DFT results

Crystal  Space group  Case  observed  Method  Remark  Result
UIr₃B₂  P6/mmm, No. 191  -  a = 5.369, c = 3.181 Å (diffraction)  PBEsol  -  unit-cell edge length a 5.396 angstrom; c-axis lattice parameter 3.136 angstrom
Fe  I4/mmm  In substituting for Fe, 1 in 36  -  PBEsol  doubtful  spin polarization P close to the Fermi level -1.14 %
ScAsS(100) slab  P4/nmm, No. 129  film 7.3 angstroms in thickness  -  r2SCAN+D3(BJ)-ATM  -  ionization potential (IP) 5.1 eV
BaMgAg(100) slab  I4/mmm, No. 139  film 4.7 angstroms in thickness  -  r2SCAN  -  DOS near E_F (about ±0.2 eV) 0.709 states/eV per atom
PtCdAg3  Cm  -  -  HSE06  -  theoretical E_gap 0.0 eV
CsHgAlF₆  P312, No. 149  neutral Cs self-interstitial, 27-atom simulation cell  -  HSE06  -  theoretical largest eigenvalue gap in the neighborhood of the Fermi level 2.991 eV; theoretical HOMO-LUMO energy gap ΔE_HL 1.502 eV; total spin magnetic moment of the cell 1 Bohr magnetons; largest atomic spin magnetic moment 0.382 Bohr magnetons
Ba₃Pd₃GaSi₂Ge₆  Fmm2, No. 42  -  -  PBEsol  -  formation energy -0.6 eV/atom
Ba₃Sr₂In₄  P-3m1, No. 164  Na dopant on a Sr site, 1-in-8 replacement  -  PET-MAD-S 1.6 (machine-learned potential)  -  substitution energy E_sub 0.7 eV
Co5Pd3  P3m1  (11-20) surface, 3.9 Å film  -  HISS  doubtful: it includes the strain energy of another functional's geometry  E_surf 1.5 J m⁻²
Ca₂Zn₃Al(10-10) slab  P6₃/mmc, No. 194  film 14.5 angstroms in thickness  -  PET-OMat-S (machine-learned potential)  -  E_surf 0.6 J m⁻²
TiTaSi  P31m  neutral Ti-on-Ta antisite, 27-atom cell, from the pure elements  -  HSE06  doubtful: it includes the strain energy of another functional's geometry  formation enthalpy -0.4 eV
Zr₂N(001) slab  I4₁/amd, No. 141  film 9.5 angstroms in thickness  -  PBEsol  -  E_surf 1.9 J m⁻²
URhAl  P-62m, No. 189  Ru dopant on a Rh site (next to 6 Al and 3 U), doped with 16.7% ruthenium  -  rVV10  -  DOS near E_F (about ±0.4 eV) 1.549 states/eV per atom; spin polarization P close to the Fermi level 47.22 %; total spin magnetic moment of the cell 11.26 Bohr magnetons; largest atomic spin magnetic moment 1.793 Bohr magnetons
MnCoZn₂(100) slab  I4/mmm, No. 139  film 3.6 angstroms in thickness  -  r2SCAN  -  work function Φ 3.9 eV
D03-ordered triiron aluminide  -  Pb dopant on an Al site, doped with 25% lead  -  HSE06  -  DOS near E_F (about ±0.4 eV) 0.315 states/eV per atom; spin polarization P close to the Fermi level -43.35 %; total spin magnetic moment of the cell 33.73 Bohr magnetons; largest atomic spin magnetic moment 3.049 Bohr magnetons
Sc6Sn2Si  P-62m  -  -  r2SCAN+SOC  doubtful: it includes the strain energy of another functional's geometry  formation energy -0.7 eV/atom